First-principles data

Calculations on rhombohedral FeBiO3 (space group R3c, No. 161) (under an applied pressure of 5 GPa) with HSE06 yield a calculated band gap of 3.28 eV.

With HSE06@PBE, we obtain for Ga2PAs (space group P3m1) (+0.8% biaxial strain in the (0001) plane) a calculated band gap of 1.48 eV. Measurements on unstrained Ga2PAs (alloy, F-43m) find a band gap of 2.0 eV (300 K).

Calculations on WHfO5 (space group Pmn21, No. 31) with PBE yield a calculated band gap of 0.96 eV.

With HSE06@PBE, we obtain for TeO2 (space group P43212, No. 96) a calculated band gap of 3.86 eV. In experiments on TeO2 (P43212), the optical gap is 3.5 eV.

With rev-vdW-DF2, we obtain for rhombohedral SbI3 (space group R-3) (+0.5% biaxial strain in the (0001) plane) a calculated band gap of 1.96 eV. Experimentally, unstrained SbI3 (R-3) has a band gap of 2.2 eV.

Calculations on ordered GeS0.25Se0.5Te0.25 (space group Pm, No. 6) (under biaxial strain of +2% in the (001) plane, other dimensions fixed) with PBE0@PBE yield a calculated band gap of 1.86 eV.

Calculations on YNaF4 (space group R-3m, No. 166) (lattice fixed to that of NaInF4) with HSE06@PBE yield a calculated band gap of 9.54 eV.

Calculations on HfAl2PbO6 (space group Imm2, No. 44) with r2SCAN yield a calculated band gap of 3.48 eV.